Computed values

PBE0@PBE gives 3R-molybdenum ditelluride in R3m, no. 160 a calculated VBM–CBM gap of 1.75 eV. Measurements on MoTe2 (2H, P63/mmc) find a band gap of 1.0 eV.

HSE06@PBE gives a 2D slab of monoclinic SnGeSb₄Te₈ in C2/m, no. 12 (2-layer) a calculated VBM–CBM gap of 0.59 eV.

PBE+D4 gives a (101)-oriented surface of khatyrkite (Al₂Cu) (slab thickness = 9.5 Å) a calculated VBM–CBM gap of 0.00 eV. Experiment gives bulk Al2Cu (Al2Cu type, I4/mcm) a band gap of 0 eV (a metal, no gap).

LDA predicts that demicheleite-(Br) (bismuth sulfobromide) in Pnma, no. 62 has a calculated VBM–CBM gap of 1.73 eV. When BiSBr (Pnma) is measured, the optical gap is 1.96 eV (optical absorption).

PBE+D3(BJ) gives cubic lithium fluoride in Fm3̄m, no. 225 a calculated VBM–CBM gap of 9.32 eV. Experimentally, it has a band gap of 13.6 eV (direct).

HSE06 predicts that a (0001)-oriented surface of hexagonal lithium bismuthide in P6₃/mmc, no. 194 (slab thickness = 4.2 Å) has a calculated VBM–CBM gap of 1.34 eV. When bulk Li3Bi (Fm-3m) is measured, the band gap is 0.7 eV (thermal gap).

LDA gives a (001)-oriented surface of θ-alumina (slab thickness = 21.9 Å) a calculated VBM–CBM gap of 2.87 eV. In experiments on bulk Al2O3 (θ, C2/m), the band gap is 7.4 eV.

PBEsol predicts that the (11-20) surface of CoNiAs2 in P-3m1 (5.4 Å film) has a calculated VBM–CBM gap of 0.00 eV.

rev-vdW-DF2 gives a sheet of α-SnSe in Pnma (2 layers) a calculated VBM–CBM gap of 0.79 eV. Measurements on SnSe (alpha phase monolayer, staggered black-phosphorus type, Pnma) find a band gap of 2.12 eV (monolayer, film, 4.2 K, scanning tunneling spectroscopy).

PBEsol predicts that the (0001) surface of AuInSn in R-3m (7.6 Å film) has a calculated VBM–CBM gap of 0.00 eV.

HSE06@PBE predicts that a (112̄0)-oriented surface of rhombohedral ordered CaSe₀.₅Te₀.₅ in R3m, no. 160 (slab thickness = 4.7 Å) has a calculated VBM–CBM gap of 3.31 eV.

HSE06 predicts that chalcopyrite copper gallium diselenide in I4̄2d, no. 122 has a calculated VBM–CBM gap of 1.15 eV. Measurements on it find a band gap of 1.67 eV (chalcopyrite, direct).